| crystal | symmetry | system | lab value | method | remark | result |
|---|---|---|---|---|---|---|
| FeB-type titanium monosilicide | Pnma, orthorhombic | - | - | DFT (LDA) | - | density of states within about 0.2 eV of the Fermi level 0.301 states/eV per atom |
| In2GaP3 | I-4m2 | on the lattice of In2AlP3 | - | DFT-PBE | - | calculated smallest direct gap 0.850 eV |
| AuZn2Ge | F-43m, cubic | - | - | rSCAN | - | density of states within about 0.2 eV of the Fermi level 0.449 states/eV per atom; mean Fermi velocity 10.00 10⁵ m/s |
| CdCa | Pm-3m, cubic | lattice parameters set to SrCd values | - | MACE-MPA-0 (machine-learned potential) | - | longitudinal speed of sound in a polycrystal 2.824 km/s; transverse speed of sound in a polycrystal 1.837 km/s; elastic Debye temperature 185.2 K |
| alpha-boron | R-3m, rhombohedral | - | B (β-rhombohedral, R-3m): band gap = 1.5 eV (approximate) | r²SCAN0 | - | calculated band gap 2.68 eV |
| zinc telluride | F-43m, cubic | under biaxial strain of +3% in the (001) plane | unstrained ZnTe (F-43m): band gap = 2.26 eV (bulk) | DFT-r2SCAN | - | calculated smallest direct gap 1.556 eV |
| B1 lithium fluoride | - | under biaxial strain of +1% in the (111) plane | unstrained LiF (Fm-3m): thermal conductivity = 10 W/(m K) (single crystal, 273 K), thermal conductivity = 0.1 W/(cm K) (273 K, lattice part, isotopically pure 7Li); unstrained LiF (cubic, Fm-3m): thermal conductivity = 11.3 W/(m K) | DFT-PBEsol | - | mean lattice thermal conductivity at 300 K 12.11 W/(m K); lattice thermal conductivity across the c axis at 300 K 12.01 W/(m K); lattice thermal conductivity along the c axis at 300 K 12.29 W/(m K); mean lattice thermal conductivity at 300 K with a single isotope of each element 12.17 W/(m K) |
| B1 sodium fluoride | - | - | Poisson's ratio = 0.236 (NaCl structure, polycrystal, 298 K, Voigt-Reuss-Hill average of single-crystal constants, from single-crystal elastic constants), longitudinal speed of sound = 5.67 km/s (298 K), transverse speed of sound = 3.33 km/s (cubic, single crystal, 298 K), Debye temperature = 492 K (from elastic constants at 4.2 K) | DFT-PBE | - | Poisson's ratio (Hill average) 0.231; longitudinal speed of sound in a polycrystal 5.649 km/s; transverse speed of sound in a polycrystal 3.342 km/s; elastic Debye temperature 469.2 K |
| hcp cadmium metal | P63/mmc, hexagonal | - | - | DFT-PBEsol | - | resistivity times mean free path, ρλ (in the basal plane) 12.27 10⁻¹⁶ Ω m²; resistivity times mean free path, ρλ (along c) 11.40 10⁻¹⁶ Ω m² |
| ZnO | F-43m | - | - | PW91 | doubtful: it includes the strain energy of another functional's geometry | energy relative to the wurtzite structure 7.09 meV/atom |
| ordered ZnSe0.5Te0.5 | R3m, rhombohedral | - | - | DFT-PBEsol | without LO-TO splitting | top optical phonon 212 cm-1 |
| epsilon-HfH2 | I4/mmm | - | - | DFT (LDA) | - | density of states within about 0.2 eV of the Fermi level 0.164 states/eV per atom; mean Fermi velocity 5.136 10⁵ m/s; shear modulus (Hill average) 37.61 GPa; Young's modulus (Hill average) 104.8 GPa; elastic constant C11 271.1 GPa; elastic constant C12 116.5 GPa |